## BaAlSiN3 (P21, monoclinic)
DFT-PBEsol results
formation energy: -1.31 eV/atom

## ScZrV2Sb2 (I4mm, tetragonal)
DFT-PBEsol results
theoretical band gap: 0.00 eV

## Sc2HfCu (P4/mmm, tetragonal)
DFT-PBEsol results
volume: 19.3 Å³/atom

## Pb2CdSSe2 (Imm2)
SevenNet-l3i5 (machine-learned potential) results
lowest optical phonon at the zone centre (negative if imaginary): -29.48 cm⁻¹

## hafnium monosilicide (Cmcm, orthorhombic)
SevenNet-l3i5 (machine-learned potential) results
volume: 17.1 Å³/atom
measured: HfSi (Pnma): volume = 16.97 Å³/atom (diffraction)

## L21 CrCo2Al, (001) plane strained biaxially by +2%
DFT-HSE06 results
remark: doubtful: the cell isn't fully relaxed
volume: 12.9 Å³/atom

## NiZn3 (I4/mmm)
DFT-HSE06 results
theoretical band gap: 0.00 eV

## TaNb3As2P2 (Cm, monoclinic), (001) plane strained biaxially by -3.6%
DFT-PBEsol results
theoretical band gap: 0.00 eV

## MgYAu2Zn2 (P-3m1, trigonal)
DFT-r2SCAN results
volume: 18.9 Å³/atom

## RbAlSi (P-6m2, hexagonal)
rSCAN results
formation energy: -0.08 eV/atom

## PbTe (P63/mmc)
LDA+SOC results
theoretical band gap: 0.00 eV
measured: PbTe (phase not stated): band gap = 0.31 eV (298 K, direct, at L point)

## TeO2 (C2)
DFT-PBEsol results
lattice constant b: 4.756 Å
lattice constant c: 5.368 Å
density: 5.838 g/cm³
mean distance to the nearest neighbour: 1.921 Å
β of the conventional cell: 95.06 °
measured: TeO2 (phase not stated): density = 5.91 g/cm³ (one of two forms listed, form not named)

## CaCu4P2 (R-3m, rhombohedral), (0001) plane strained biaxially by +0.5%
DFT-HSE06 results
lowest optical phonon at the zone centre (negative if imaginary): 78.64 cm⁻¹

## Na2YBiO4 (P2/m, monoclinic), 5 GPa
HSE12 results
theoretical smallest direct gap: 3.822 eV

## SnGe3O8 (Immm)
DFT-HSE06 results
theoretical smallest direct gap: 3.278 eV

## CaF2-type platinum dialuminide
rVV10+SOC results
volume: 17.8 Å³/atom
measured: volume = 17.20 Å³/atom (diffraction)